DFT (r2SCAN) predicts that GaAlFe6Si4 [No. 191] has a mean atomic volume of 13.4 Å³ per atom.

When Sr2PbO4 (Pbam) is measured, the volume is 15.47 Å³/atom (diffraction). SevenNet-0 (machine-learned potential) predicts that strontium orthoplumbate (Sr2PbO4) [No. 139] has a mean atomic volume of 16.8 Å³ per atom.

DFT (r2SCAN) gives CsPdO6Br [P312] (+1.5% biaxial strain in the (11-20) plane) a mean atomic volume of 16.9 Å³ per atom.

DFT (r2SCAN) gives In2NBi [No. 129] a mean atomic volume of 21.9 Å³ per atom.

hybrid DFT (HSE06) gives NiFeSe4 [No. 14] (remark: doubtful) a mean atomic volume of 17.6 Å³ per atom.

When unstrained Cu2CdGeS4 (Pmn21) is measured, the volume is 19.85 Å³/atom (diffraction). DFT (r2SCAN) gives wurtzite-stannite Cu2CdGeS4 [Pmn21] (-0.8% uniaxial strain along [001]) a mean atomic volume of 19.7 Å³ per atom.

When C5H4N2O3S2 (P-1) is measured, the volume is 11.38 Å³/atom (293 K, diffraction). PET-MAD-S 1.6+D3(BJ) (machine-learned potential) predicts that C5H4N2O3S2 [No. 2] has a mean atomic volume of 10.9 Å³ per atom.

SevenNet-0 (machine-learned potential) predicts that Hf5Mn4Ru [P4/mmm] has a mean atomic volume of 15.9 Å³ per atom.

DFT-PBEsol predicts that Bi5InSr2 [No. 139] has a mean atomic volume of 30.5 Å³ per atom.

DFT (r2SCAN) predicts that Cu5AuAg2 [No. 74] has a mean atomic volume of 13.8 Å³ per atom.

rev-vdW-DF2 predicts that VSSe [Cm] (spins alternating (010) planes) has a mean atomic volume of 18.1 Å³ per atom.

DFT-PBEsol gives PtLa4Se3 [No. 65] (under uniaxial strain of +1% in the [010] direction) a mean atomic volume of 27.5 Å³ per atom.

Experimentally, YSi2 (P6/mmm) has a volume of 17.53 Å³/atom (diffraction). DFT (r2SCAN) gives ThSi2-type YSi2 [I41/amd] a mean atomic volume of 19.2 Å³ per atom.

DFT (LDA) predicts that Nb2SiSTe [No. 156] has a mean atomic volume of 20.0 Å³ per atom.

MACE-MPA-0 (machine-learned potential) predicts that Rh3Mn2In [No. 123] (under uniaxial strain of -1.6% in the [001] direction) has a mean atomic volume of 15.0 Å³ per atom.

Experiment gives unstrained TiB (Pnma) a volume of 10.67 Å³/atom (diffraction). DFT (r2SCAN) gives FeB-type titanium monoboride (under uniaxial strain of +4.5% in the [100] direction) a mean atomic volume of 10.9 Å³ per atom.

TM gives Ga7P2As4Sb [R3m] (at 4 GPa) (remark: doubtful: the cell isn't fully relaxed) a mean atomic volume of 21.5 Å³ per atom.

DFT (r2SCAN) gives UPAs [No. 129] (remark: doubtful) a mean atomic volume of 20.5 Å³ per atom.

PET-OMat-S (machine-learned potential) gives Rh3MoTi4 [No. 123] a mean atomic volume of 15.2 Å³ per atom.

rVV10 predicts that Ge2H4O2SSe [No. 7] (at p = 2 GPa) has a mean atomic volume of 13.6 Å³ per atom.

DFT (r2SCAN) predicts that Ni9PdCo2 [No. 123] has a mean atomic volume of 11.0 Å³ per atom.

DFT (LDA) gives AgNa2PS4 [No. 82] a mean atomic volume of 20.5 Å³ per atom.

DFT (r2SCAN) gives NbZrHf2O8 [No. 12] a mean atomic volume of 12.4 Å³ per atom.

DFT (r2SCAN) gives MgMnNb6 [No. 200] a mean atomic volume of 17.2 Å³ per atom.

BLYP predicts that Sr6SbP5 [No. 157] has a mean atomic volume of 32.0 Å³ per atom.

MACE-MPA-0 (machine-learned potential) predicts that NbTi2PbO6 [No. 225] (at p = 8 GPa) has a mean atomic volume of 11.8 Å³ per atom.

DFT-PBEsol gives FeNa2H4 [No. 139] a mean atomic volume of 9.3 Å³ per atom.

r²SCAN+rVV10 predicts that C18H4I4N4S4 [No. 2] (at p = 2 GPa) has a mean atomic volume of 14.1 Å³ per atom.

hybrid DFT (HSE06) predicts that AlCu3Ni [No. 107] (at p = 7.5 GPa) has a mean atomic volume of 11.5 Å³ per atom.

rVV10 predicts that C14H4Se12 [No. 2] has a mean atomic volume of 17.3 Å³ per atom.

DFT (LDA) predicts that PdCu5 [No. 123] has a mean atomic volume of 11.6 Å³ per atom.

DFT (r2SCAN) predicts that Zn2SnSeTe2 [No. 156] has a mean atomic volume of 30.9 Å³ per atom.